Calculated properties

## HfTi2N3 (I4/mmm), zirconium atom occupying a titanium lattice site, 25% Zr
DFT (r2SCAN) results
electronic DOS in a window of about ±0.4 eV centered on the Fermi energy: 0.362 states/eV per atom

## PbF2 (Fm-3m)
DFT (r2SCAN) results
a-axis lattice constant: 5.919 Å
observed: a = 6.002 Å (diffraction)

## rock-salt YS, (001) face, 8.3 Å film
r2SCAN+rVV10 results
remark: doubtful: it includes the strain energy of another functional's geometry
specific surface energy: 0.81 J/m^2

## Li2Sn5 (P4/mbm), (100) face, 15.3 Å film
PBE+D3(BJ) results
specific surface energy: 0.74 J/m^2

## orthorhombic PtSi
DFT (LDA) results
remark: doubtful: it includes the strain energy of another functional's geometry
E_form: -0.73 eV/atom
observed: formation enthalpy -120 kJ/mol (298.15 K)

## ZrNbSn4S6Se6 (P3m1)
PET-OMAD-S (machine-learned potential) results
remark: doubtful: it includes the strain energy of another functional's geometry
E_form: -0.62 eV/atom

## rutile SnO2 (P42/mnm), (100) face, 4.8 Å film
HSE06@PBE results
electron affinity χ: 6.07 eV
observed: SnO2 (P42/mnm): electron affinity 4.8 eV

## Sr2Ca2SnGe (Pmn21)
revTPSS results
harmonic average of the effective mass of holes over crystal directions: 0.361 m_0

## alpha-Al
EAM (force field) results
longitudinal wave speed cL in a polycrystal: 6.358 km s⁻¹
vt (polycrystal): 3.084 km s⁻¹
θD from elastic constants: 404.4 K
observed: longitudinal speed of sound 6.4 km/s (plate (bulk) velocity), transverse speed of sound 3.04 km/s (polycrystal, 295 K), Debye temperature 375 K

## Hf2TiNbN4 (Pmn21)
RPBE results
electronic DOS in a window of about ±0.4 eV centered on the Fermi energy: 0.360 states/eV per atom

## ordered Ge0.2Si0.8C (Imm2), boron atom occupying a silicon lattice site (site 1 of 2), 25% B
DFT (PBE) results
calculated largest energy gap near the Fermi level: 1.027 eV
calculated E_gap (HOMO-LUMO): 0.000 eV

## In3GaAl4O12 (R3)
DFT (PBEsol) results
harmonic average of the effective mass of holes over crystal directions: 2.527 m_0

## Janus PtSSe (P3m1), sheet, 1 layer
DFT (LDA) results
remark: doubtful
electron affinity χ: 5.10 eV

## Ag5Pb2O6 (P-31m), indium atom occupying a lead lattice site, 16.7% In
DFT (r2SCAN) results
a-axis lattice constant: 5.923 Å
c: 6.441 Å
average of the 6 shortest interatomic distances from the doping site: 2.194 Å
relative change in volume per atom: -1.582 %

## Ti2NbN3 (I4/mmm), molybdenum atom occupying a niobium lattice site, 1 in 5
DFT (PBE) results
electronic DOS in a window of about ±0.4 eV centered on the Fermi energy: 0.427 states/eV per atom

## rhombohedral Sb
DFT (r2SCAN) results
a-axis lattice constant: 4.345 Å
c: 11.56 Å
crystallographic density Dx: 6.420 g/cm3
mean nearest-neighbor separation: 2.928 Å
minimum interatomic distance: 2.928 Å
observed: a = 4.308 Å (rhombohedral, hexagonal axes), density 6.68 g/cm³ (grey, 293 K)

## Cd3S2Se (P3m1), manganese atom occupying a cadmium lattice site (site 5 of 6), 1 in 18
DFT (PBE) results
largest single-site spin moment (m_max): 4.128 Bohr magnetons

## LiBeP (P4/nmm), (100) face, 3.6 Å film
HSE06@PBE results
electron affinity χ: 2.03 eV

## LaZrBr2 (R3m)
PBE+D3(BJ) results
a-axis lattice constant: 3.689 Å
c: 29.36 Å
crystallographic density Dx: 5.616 g/cm3
mean nearest-neighbor separation: 2.912 Å
average layer spacing d_avg: 9.785 Å

## CdCuAl4O8 (F-43m)
DFT (r2SCAN) results
remark: doubtful: the average over energy may be far from the value at the Fermi level itself, and can even change the other way
electronic DOS in a window of about ±0.4 eV centered on the Fermi energy: 0.223 states/eV per atom
degree of spin polarisation around EF: -97.02 %

## Zr3Al (Pm-3m), (111) surface, 5.0 Å film
DFT (PBEsol) results
mean nearest-neighbor separation: 2.892 Å
z_max − z_min of the slab's atomic positions: 2.451 Å
minimum interatomic distance: 2.890 Å

## ordered In0.5Ga0.5N (I-42d), (110) face, 5.1 Å film
DFT (PBE) results
mean nearest-neighbor separation: 1.952 Å
z_max − z_min of the slab's atomic positions: 3.734 Å
minimum interatomic distance: 1.866 Å

## wurtzite GaSb (P63mc), (11-20) surface, 6.5 Å film
DFT (PBEsol) results
mean nearest-neighbor separation: 2.636 Å
z_max − z_min of the slab's atomic positions: 4.795 Å
minimum interatomic distance: 2.619 Å

## YAlInN3 (P3m1), (11-20) face, 6.5 Å film
DFT (PBEsol) results
electron affinity χ: 3.86 eV

## Au3In (Pmmn)
SevenNet-l3i5 (machine-learned potential) results
E_form: -0.13 eV/atom

## ferroelectric LiNbO3
hybrid DFT (HSE06) results
calculated energy gap: 4.97 eV
observed: band gap 4.0 eV (approximate)

## Ga2Al2SiO8 (C2/m)
DFT (PBE) results
minimum interatomic distance: 1.742 Å

## In3Ga3Al2N8 (Cm), mercury atom occupying an aluminum lattice site (site 1 of 2), 1 in 4
PBE0 results
calculated largest energy gap near the Fermi level: 0.890 eV
calculated E_gap (HOMO-LUMO): 0.000 eV
net spin magnetic moment per cell: 1 Bohr magnetons
largest single-site spin moment (m_max): 0.241 Bohr magnetons

## W2MoGeSi5 (Cm)
DFT (r2SCAN) results
electronic DOS in a window of about ±0.2 eV centered on the Fermi energy: 0.076 states/eV per atom

## Mn2Au5 (C2/m), (100) face, 4.5 Å film
DFT (LDA) results
remark: doubtful: it includes the strain energy of another functional's geometry
specific surface energy: 2.03 J/m^2

## 1T-HfSe2 (P-3m1)
DFT (PBE) results
calculated energy gap: 0.27 eV
observed: band gap 1.13 eV (CdI2 type, indirect, optical absorption)

## A15 Nb3Al (Pm-3n)
DFT (r2SCAN) results
electronic DOS in a window of about ±0.4 eV centered on the Fermi energy: 1.226 states/eV per atom